{"formula": "YAu4 intermetallic", "sg": "I4/mmm, no. 139", "xc": "vdW-DF-cx", "cell volume per atom [Å3/atom]": 20.0}
{"formula": "NbRu3", "sg": "P63/mmc", "xc": "GGA-PBEsol", "cell volume per atom [Å3/atom]": 14.3}
{"formula": "211 MAX phase AlCV2", "case": "uniaxially strained by +1.5% along [1-100]", "xc": "SCAN+rVV10", "cell volume per atom [Å3/atom]": 11.8}
{"formula": "AgNi2Co3 intermetallic", "sg": "P4/mmm, no. 123", "xc": "GGA-PBEsol", "cell volume per atom [Å3/atom]": 11.5}
{"formula": "hafnium titanium molybdenum nitride (HfTi2MoN4)", "sg": "P3m1, no. 156", "xc": "GGA-PBEsol", "cell volume per atom [Å3/atom]": 9.9}
{"formula": "zirconium palladium antimonide (Zr2PdSb3)", "sg": "P-4m2, no. 115", "xc": "r²SCAN", "cell volume per atom [Å3/atom]": 22.5}
{"formula": "lanthanum hafnium oxide (La2Hf2O7)", "sg": "C2/m, no. 12", "xc": "GGA-PBEsol", "cell volume per atom [Å3/atom]": 17.8}
{"formula": "ordered Hf0.5Ti0.5Te2", "sg": "P2/m, no. 10", "case": "P = 3 GPa", "xc": "r²SCAN+rVV10", "cell volume per atom [Å3/atom]": 26.8}
{"formula": "YCuTe2", "sg": "Cm", "xc": "HSE", "cell volume per atom [Å3/atom]": 28.5}
{"formula": "FH4K5", "sg": "Immm, no. 71", "xc": "PET-MAD-S 1.6+D3(BJ) (machine-learned potential)", "cell volume per atom [Å3/atom]": 20.8}
{"formula": "ZrGe2O6", "sg": "P-31m", "xc": "rigid-ion Morse (force field)", "cell volume per atom [Å3/atom]": 10.4}
{"formula": "pyrite-type PbO2", "sg": "Pa-3", "xc": "SevenNet-l3i5 (machine-learned potential)", "cell volume per atom [Å3/atom]": 13.5, "observed": "PbO2 (P42/mnm): volume 13.88 Å³/atom (diffraction)"}
{"formula": "Ni2CuAl", "sg": "I4/mmm", "case": "+0.5% biaxial strain in the (001) plane", "xc": "r²SCAN", "cell volume per atom [Å3/atom]": 11.3}
{"formula": "lanthanum rhodium arsenide (LaRhAs)", "sg": "I41md, no. 109", "case": "-1.5% (001) biaxial strain", "xc": "r²SCAN", "cell volume per atom [Å3/atom]": 21.8, "observed": "unstrained LaRhAs (I41md): volume 21.84 Å³/atom (diffraction)"}
{"formula": "Ba4SeTe3", "sg": "Pmmm", "case": "-2.4% biaxial strain in the (001) plane", "xc": "GGA-PBEsol", "cell volume per atom [Å3/atom]": 39.0}
{"formula": "C49 HfSi2", "sg": "Cmcm", "xc": "AM05", "cell volume per atom [Å3/atom]": 15.8, "observed": "volume 16.23 Å³/atom (diffraction)"}